DFT results

Formula  Symmetry  System  Method  Remark  Result  experiment
Pb$_2$ZrTiO$_6$  Pmm2  +1.6% biaxial strain in the (001) plane, other dimensions held  DFT-PBEsol  doubtful  harmonic mean of the directional hole effective masses 0.558 mₑ  -
Mg$_3$Zn$_2$O$_5$  R$\bar{3}$m  +1.5% uniaxial strain along [0001]  rigid-ion Morse (force field)  -  strain energy per atom 1.817 meV per atom; tension-positive uniaxial stress 4.192 GPa  -
HfZrSi$_2$O$_8$  Amm2  -  DFT-PBEsol  -  calculated energy band gap 2.86 eV  -
YPaO4  I41/amd  +4.5% biaxial strain in the (001) plane  DFT-r2SCAN  -  strain along the (001) plane normal -2.082 %  -
TiS$_2$  P6$_3$/mmc  -  r²SCAN+rVV10  doubtful  density of states N(E) averaged over approximately E$_F$ ± 0.2 eV 0.183 states/eV per atom  -
TiZr$_2$TaSe$_8$  C2/m  +0.75% biaxial strain in the (100) plane  PBE+D3(BJ)  -  mean atomic volume 22.7 Å³ per atom  -
hcp Mo  -  -  DFT-PBEsol  -  mean atomic volume 15.6 Å³ per atom  Mo (Im-3m): volume 15.58 Å³/atom (diffraction)
GaAlP2  R3m  -  DFT-PBE  -  ρ 3.154 g/cm³; avg. NN distance r$_{NN}$ 2.383 Å; cell parameter a 3.895 Å; lattice constant c 19.08 Å; avg. NN distance at the P site (4 neighbors) 2.385 Å  -
A7 Sb  -  +2% uniaxial strain along [11-20], other dimensions held  DFT-PBEsol  -  avg. NN distance r$_{NN}$ 2.932 Å; distance from antimony to the closest atom in its first coordination shell 2.932 Å; largest Sb–ligand distance in the first coordination shell 3.339 Å  -
AgCu$_3$OS  R3m  -  DFT-HSE06  -  calculated energy band gap 2.17 eV  -
ZrGeO4  P21/c  -  DFT (LDA)  doubtful: the result may have an error that comes from the set-up or the analysis  electron effective mass m* 0.76 mₑ  -
Mg3CdO4  Pm-3m  -  DFT-HSE06  -  calculated smallest direct gap 4.488 eV  -
CsCl-type InRh  -  -  DFT-r2SCAN  -  mean atomic volume 16.5 Å³ per atom  volume 16.32 Å³/atom (diffraction)
W3NbC4  P4/mmm  -  MACE-MPA-0 (machine-learned potential)  -  ΔE$_f$ 0.04 eV atom⁻¹  -
Ga$_5$AlN$_6$  P3m1  +2.4% biaxial strain in the (0001) plane, other dimensions held  DFT (LDA)  -  calculated smallest direct gap 2.001 eV  -
LaRu$_3$GeSi  P$\bar{6}$c2  -  DFT-r2SCAN  doubtful: it includes the strain energy of another functional's geometry  ΔE$_f$ -0.56 eV atom⁻¹  -